fcc aluminium; DFT (PBE); volume 16 Å3/atom; vs observed: volume 16.41 Å³/atom (diffraction)
beta-tin(IV) nitride; DFT (PBEsol); volume 17 Å3/atom
alpha-tantalum metal; DFT-LDA; volume 17 Å3/atom; vs observed: volume 18.06 Å³/atom (diffraction)
WTiC2 (R-3m); DFT-LDA; volume 10 Å3/atom
Y3AlO6 (Cm), at 4 GPa; RPBE; volume 14 Å3/atom
ScCu2 (I4/mmm), pressure: 10 GPa; DFT (PBEsol); volume 14 Å3/atom
CaMn2Sb2 (P-3m1); DFT (r2SCAN); volume 26 Å3/atom
AgCNS (P63mc); DFT (r2SCAN); volume 23 Å3/atom; vs observed: AgCNS (C2/c): volume 17.71 Å³/atom (diffraction)
GeBi4Te7 (P-3m1), pressure: 6 GPa; GFN1-xTB (tight binding); volume 27 Å3/atom
Ti2Mo2CN (I-4m2), at 6 GPa; PET-OMat-S (machine-learned potential); volume 12 Å3/atom
NbC (P63/mmc), at 10 GPa; DFT (PBE); volume 13 Å3/atom; vs observed: NbC (Fm-3m) at ambient pressure: volume 11.16 Å³/atom (diffraction)
rock salt germanium monoselenide (Fm-3m), pressure: 0.5 GPa; TPSS; volume 22 Å3/atom; vs observed: GeSe (Pnma) at ambient pressure: volume 22.91 Å³/atom (diffraction)